Computed values

Within GGA-PBE, Si2GeSn [P3m1] (+2.4% biaxial strain in the (10-10) plane) is found to have a mean density of states in a window of roughly ±0.2 eV centred on E$_F$ of 0.040 states/eV per atom, a strain energy of 12.01 meV atom⁻¹ and a ⟨σ$_∥$⟩ (tension positive) of 3.159 GPa.
monoclinic B$_4$CoFe$_3$ [No. 6] was studied in GGA-PBE, where its average nearest-neighbor distance at the 7-coordinate Co site equals 2.118 Å.
monoclinic CdO$_8$Ta$_2$Zr [No. 8] was studied in TPSS (remark: doubtful: it includes the strain energy of another functional's geometry), where its heat of formation equals -2.6 eV per atom.
Within GGA-PBEsol, zinc-blende CdTe [F-43m] is found to have a calculated band gap E$_g$ of 0.6 eV. In the lab, it shows a band gap of 1.44 eV (β, 300 K).
Within PET-MAD-S 1.6 (machine-learned potential), hexagonal AlSn [No. 194] (lattice fixed to that of GaSn) (remark: without LO-TO splitting) is found to have a highest optical phonon frequency at Γ of 272 cm^-1.
Within r²SCAN, trigonal C$_4$Nb$_3$Ta$_3$Ti$_2$ [No. 156] (-1.5% strain applied along the [0001] axis) is found to have a cell volume per atom of 14 Å³ per atom.
monoclinic ordered Ga$_{0.125}$Al$_{0.875}$N [No. 8] (under 5 GPa) was studied in GGA-PBEsol, where its CBM effective mass equals 0.30 mₑ.
rhombohedral CSi$_7$ [No. 160] was studied in GGA-PBEsol (remark: without LO-TO splitting), where its highest optical phonon frequency at Γ equals 724 cm^-1.
Within HSEsol, a free-standing 2D crystal of BiFeSbTe$_4$ is found to have a largest local magnetic moment (spin contribution) of 3.457 μ_B.
Within PBE+D3, LiMg2 [P-3m1] is found to have a calculated band gap E$_g$ of 0.0 eV.
Within GFN1-xTB (tight binding), monoclinic GeN$_4$Si$_2$ [No. 9] ((001) biaxial strain, ε = -0.75%) is found to have a CBM effective mass of 0.71 mₑ.
orthorhombic FeNiPdPt [No. 47] ((100) biaxial strain, ε = +1.2%) was studied in GGA-PBEsol, where its longest Pd bond length in the first coordination shell equals 2.718 Å and its lattice strain perpendicular to the (100) planes equals -1.530 %.
MgO [F-43m] was studied in r²SCAN, where its cell volume per atom equals 12 Å³ per atom. When MgO (Fm-3m) is measured, the volume is 9.33 Å³/atom (diffraction).
Cs3CoBr5 [I4/mcm] was studied in DFT-LDA, where its largest local magnetic moment (spin contribution) equals 2.393 μ_B.
Within PET-OMAD-S (machine-learned potential), MgPbC2N4 [C2/m] is found to have a heat of formation of -0.3 eV per atom.
Within PET-MAD-S 1.6 (machine-learned potential), cubic FHZn [No. 216] is found to have a cell volume per atom of 10 Å³ per atom.
Within HSE, orthorhombic ordered Hf$_{0.25}$Ti$_{0.75}$O$_2$ [No. 65] ((001) biaxial strain, ε = -1%) is found to have a calculated band gap E$_g$ of 3.5 eV.
Within r²SCAN, monoclinic Ge$_8$SSe$_4$Te$_3$ [No. 6] (+1.5% strain applied along the [010] axis) is found to have a CBM effective mass of 0.27 mₑ.
Within GGA-PBEsol, triclinic FeHO$_2$ [No. 2] (under 2 GPa) is found to have a cell volume per atom of 9 Å³ per atom. In experiments on FeHO2 (Cmc21) at ambient pressure, the volume is 9.32 Å³/atom (diffraction).
Within GGA-PBEsol, tetragonal Al$_5$IrNi$_2$Ru$_2$ [No. 99] is found to have a cell volume per atom of 13 Å³ per atom.
triclinic CuF$_8$Na$_4$Pd [No. 2] ((100) biaxial strain, ε = -1.6%) was studied in r²SCAN, where its cell volume per atom equals 12 Å³ per atom.
Within r²SCAN, NbMo [R-3m] is found to have a heat of formation of 0.3 eV per atom.
Within DFT-LDA, monoclinic Ge$_2$N$_8$Si$_3$Sn [No. 12] (remark: doubtful: it includes the strain energy of another functional's geometry) is found to have a heat of formation of -0.7 eV per atom.
tetragonal ordered Zr$_{0.5}$Hf$_{0.5}$N [No. 123] was studied in MACE-MPA-0 (machine-learned potential), where its G$_H$ equals 124.4 GPa, its VRH-averaged elastic modulus E equals 322.9 GPa, its elastic stiffness c11 equals 418.9 GPa, its elastic stiffness c12 equals 224.8 GPa, its elastic stiffness c13 equals 151.0 GPa and its elastic stiffness c33 equals 507.9 GPa.